DFT results

- CsSrF3 (Pm-3m): DFT (LDA) density ρ 4.574 g/cm³, mean distance to the closest neighbouring atom 2.519 Å, lattice parameter along the a axis 4.653 Å, Sr-site bond length averaged over the 6 nearest neighbours 2.327 Å; vs experiment: a = 4.75 Å
- BaAlBO3F2 (P-62c): DFT-r2SCAN calculated VBM–CBM gap 7.21 eV; vs experiment: optical gap 7.52 eV (UV absorption edge)
- YRe2Fe10 (Immm): DFT-PBE lattice parameter along the a axis 4.689 Å, lattice constant b 8.449 Å, c 8.614 Å
- ZnSe (P4/nmm), -1.5% biaxial strain in the (001) plane: r²SCAN+D3(BJ) calculated VBM–CBM gap 2.34 eV; vs experiment: ZnSe (F-43m): band gap 2.7 eV (p-type)
- Pd3AgCuIn (P3m1): SCAN electronic density of states near the Fermi level (within about 0.2 eV) 0.342 states/eV per atom
- Cu5Ge2 (R-3m), (0001) in-plane biaxial strain of -3.6%, no out-of-plane cell relaxation: DFT-PBE electronic density of states near the Fermi level (within about 0.2 eV) 0.306 states/eV per atom, mean in-plane stress σ∥ (positive = tensile) -11.70 GPa
- MoCo2Al (Fm-3m): r²SCAN+rVV10 (remark: doubtful) cell volume per atom 12.5 Å³/atom
- LaSb5O12 (R-3m), (0001) in-plane biaxial strain of +2.4%, no out-of-plane cell relaxation: revPBE electron band mass 1.21 m_e
- VRu2NbO8 (Pm), on the lattice of VTa2NbO8: DFT-r2SCAN spin polarization near EF 9.65 %, largest local magnetic moment (spin contribution) 0.865 μB
- PbCdS2 (P3m1), under 3 GPa pressure: DFT-PBE calculated lowest direct bandgap 1.842 eV
- HfMoN2 (P-3m1), -1.6% biaxial strain parallel to (10-10): DFT-r2SCAN (remark: doubtful: the k-mesh, or the interpolation on it, may be too coarse) electronic density of states near the Fermi level (within about 0.2 eV) 0.285 states/eV per atom, Fermi-surface average of vF 3.566 10⁵ m/s
- NbWMo2S8 (Cm), -2.4% [010] uniaxial strain: PBE+D3(BJ) lattice parameter along the a axis 11.94 Å, lattice constant b 3.122 Å, c 11.15 Å, density ρ 5.871 g/cm³, mean distance to the closest neighbouring atom 2.401 Å, minimum first-shell coordination distance d_min of W 2.394 Å